{"formula": "bismuth selenobromide", "case": "S at the Se position in a sheet, site fraction 1/12", "xc": "r²SCAN", "remark": "doubtful", "ionization potential [eV]": 6.48}
{"formula": "wolframite-type NiMoO4", "sg": "P2/c", "xc": "GGA-PBEsol", "remark": "not the ground state", "maximum local spin moment [μB]": 1.476, "experiment": "NiMoO4 (C2/m): ordered moment = 1.62 μB (for Ni, 1.5 K, neutron powder diffraction)"}
{"formula": "Pt12WMg3", "sg": "P4/mmm, tetragonal", "xc": "HSE", "electronic DOS in a window of about ±0.4 eV centered on the Fermi energy [states/eV per atom]": 0.526}
{"formula": "Sc2Zn3In3", "sg": "Pmmm", "xc": "vdW-DF3-opt1", "electronic DOS in a window of about ±0.4 eV centered on the Fermi energy [states/eV per atom]": 0.498}
{"formula": "PdIr2Si2", "sg": "P4/mbm, tetragonal", "xc": "SevenNet-0 (machine-learned potential)", "polycrystalline shear modulus in the Voigt-Reuss-Hill approximation [GPa]": 32.95, "Young's modulus (Voigt–Reuss–Hill average) [GPa]": 94.64, "c11 [GPa]": 288.9, "c12 [GPa]": 263.1, "c13 [GPa]": 196.5, "c33 [GPa]": 326.4}
{"formula": "Ag2GeTe3", "sg": "Cmc2_1, orthorhombic", "xc": "TASK", "calculated bandgap [eV]": 0.56, "experiment": "Ag2GeTe3 (phase not stated): band gap = 0.25 eV (existence of the compound disputed)"}
{"formula": "AlFeLa2C", "sg": "P4/mmm, tetragonal", "xc": "MACE-MPA-0 (machine-learned potential)", "polycrystalline shear modulus in the Voigt-Reuss-Hill approximation [GPa]": 31.19, "Young's modulus (Voigt–Reuss–Hill average) [GPa]": 81.76, "c11 [GPa]": 125.7, "c12 [GPa]": 34.81, "c13 [GPa]": 36.43, "c33 [GPa]": 192.3}
{"formula": "LaAgSeTe", "sg": "P21/c", "xc": "PET-OMat-S (machine-learned potential)", "polycrystalline shear modulus in the Voigt-Reuss-Hill approximation [GPa]": 19.24, "Young's modulus (Voigt–Reuss–Hill average) [GPa]": 50.82, "νH": 0.320}
{"formula": "Ge4SSe3", "case": "B at the Ge position (site 3 of 4) in a sheet, site fraction 1/16", "xc": "DFT-LDA", "remark": "doubtful", "total magnetic moment per cell [μB]": 0.382, "maximum local spin moment [μB]": 0.021}
{"formula": "LaY3Ga4", "sg": "P4/mmm", "case": "Pb substituting for Ga, 1 in 16", "xc": "r²SCAN+rVV10+SOC", "electronic DOS in a window of about ±0.4 eV centered on the Fermi energy [states/eV per atom]": 0.462}
{"formula": "Y2PdGa7", "sg": "P4mm", "case": "neutral Ga interstitial, 30-atom cell", "xc": "GGA-PBEsol", "electronic DOS in a window of about ±0.4 eV centered on the Fermi energy [states/eV per atom]": 0.361}
{"formula": "TaHfScO6", "sg": "P4_2nm, tetragonal", "xc": "r²SCAN+D3(BJ)-ATM", "hole effective mass (harmonic mean over directions) [mₑ]": 2.064}
{"formula": "Pt2RuSc3(10-10)", "sg": "P-3m1, trigonal", "case": "7.9 Å thick", "xc": "GGA-PBEsol", "electronic DOS in a window of about ±0.2 eV centered on the Fermi energy [states/eV per atom]": 0.561}
{"formula": "Ca2Ni3O8", "sg": "C2/m", "case": "(110) surface, 10.0 Å film", "xc": "r²SCAN+rVV10", "CBM depth below vacuum [eV]": 4.94}
{"formula": "BiK2Rb(11-20)", "sg": "P-6m2, hexagonal", "case": "12.4 Å thick", "xc": "HSE", "calculated bandgap [eV]": 0.42}
{"formula": "Ga2In2PAs3", "sg": "Cmm2, orthorhombic", "xc": "rev-vdW-DF2", "calculated energy gap between occupied and unoccupied states [eV]": 0.065}
{"formula": "TaTi5C5", "sg": "P-1, triclinic", "case": "neutral Ta-on-Ti antisite defect (site 2 of 3), 33-atom cell, chemical potentials of the pure elements", "xc": "r²SCAN", "defect formation enthalpy ΔHf [eV]": 0.32}
{"formula": "WTa2(11-20)", "sg": "P-3m1, trigonal", "case": "9.1 Å thick", "xc": "r²SCAN", "mean NN distance [angstrom]": 2.696, "z_max − z_min of the slab's atomic positions [angstrom]": 6.779, "minimum distance between any two atoms [angstrom]": 2.662}
{"formula": "TiCrSiN", "sg": "R3m, rhombohedral", "xc": "PET-OMat-S (machine-learned potential)", "softest optical mode frequency at q = 0 (negative if unstable) [cm-1]": 124.1}
{"formula": "HgAg2SiSe3Te(0 1 0)", "sg": "Cm, monoclinic", "case": "16.7 Å thick", "xc": "r²SCAN", "CBM depth below vacuum [eV]": 4.82}
{"formula": "TaAu", "sg": "P4/mmm", "case": "(101) surface, 11.8 Å film", "xc": "MACE-MPA-0 (machine-learned potential)", "E_surf [J m-2]": 1.71}
{"formula": "Pt3Co7", "sg": "C2/m, monoclinic", "xc": "SevenNet-0 (machine-learned potential)", "incompressibility [GPa]": 168}
{"formula": "Ru2WNbTa2", "sg": "Cmmm, orthorhombic", "xc": "r²SCAN+SOC", "electronic DOS in a window of about ±0.4 eV centered on the Fermi energy [states/eV per atom]": 0.697}
{"formula": "AlRu6Zr5", "sg": "Immm, orthorhombic", "xc": "HSE", "electronic DOS in a window of about ±0.4 eV centered on the Fermi energy [states/eV per atom]": 0.199}